Benchmark for PrAlGe (I41md)

### Lattice constant a
| source | value | notes |
|---|---|---|
| LDA | 4.155 Å | calculated |
| PBEsol | 4.188 Å | calculated |
| measured | 4.25 Å | 295 K, powder X-ray diffraction |
| measured | 4.253 Å | diffraction |

### Net moment
| source | value | notes |
|---|---|---|
| PBEsol+SOC | 0.736 μB/atom | calculated |
| PBE | 0.746 μB/atom | calculated |
| LDA | 0.746 μB/atom | calculated |
| r2SCAN | 0.766 μB/atom | calculated |
| HSE06 | 0.673 μB/atom | calculated |
| PBEsol | 0.746 μB/atom | calculated |
| TM | 0.748 μB/atom | calculated |
| measured | 0.767 μB/atom | along c, at a low temperature, from the magnetisation, on a single crystal |
| measured | 0.8167 μB | saturation moment per atom, along c, 2 K, saturation magnetization |

### Bulk modulus
| source | value | notes |
|---|---|---|
| r2SCAN | 81 GPa | calculated |
| measured | 81.4 GPa | synchrotron powder XRD in a diamond anvil cell |